tetragonal ordered InAs₀.₅Sb₀.₅ (No. 122), (110) surface plane, thickness t = 8.9 Å by hybrid DFT (HSE06) => calculated lowest direct band-gap energy E_dir 1.362 eV; vs measured: InAs0.5Sb0.5 (alloy, zinc blende, F-43m): band gap 0.11 eV (film, 5 K, magneto-infrared transmission)
trigonal F2 O6 P2 Zr1 (No. 164), atomically thin sheet, layer count 3 by HSE06+D3 => calculated lowest direct band-gap energy E_dir 6.120 eV
tetragonal ordered Ga₀.₅Al₀.₅Sb (No. 122) by DFT (r2SCAN) => calculated lowest direct band-gap energy E_dir 1.211 eV
wurtsalt ZnZrN₂, (11-20) surface plane, thickness t = 6.5 Å by r2SCAN+rVV10 => calculated lowest direct band-gap energy E_dir 2.620 eV
tetragonal Li1 Na1 Te1 (No. 129), (100) surface plane, thickness t = 9.0 Å by evGW0@r2SCAN => calculated lowest direct band-gap energy E_dir 4.229 eV
tetragonal Be1 Mg1 O4 Zn2 (No. 121), (100) surface plane, thickness t = 11.0 Å by hybrid DFT (HSE06) => calculated lowest direct band-gap energy E_dir 2.108 eV
rhombohedral Mg1 N2 Ti1 (No. 166), (11-20) surface plane, thickness t = 10.5 Å by hybrid DFT (HSE06) => calculated lowest direct band-gap energy E_dir 1.634 eV
tetragonal Br2 H1 K1 (No. 140), (100) surface plane, thickness t = 3.6 Å by hybrid DFT (HSE06) => calculated lowest direct band-gap energy E_dir 5.845 eV